M08-SO run on CoCl2 in P-3m1 finished: calculated band gap = 7.95 eV; vs experiment: CoCl2 (R-3m): optical gap 3.35 eV (single crystal, charge-transfer absorption edge)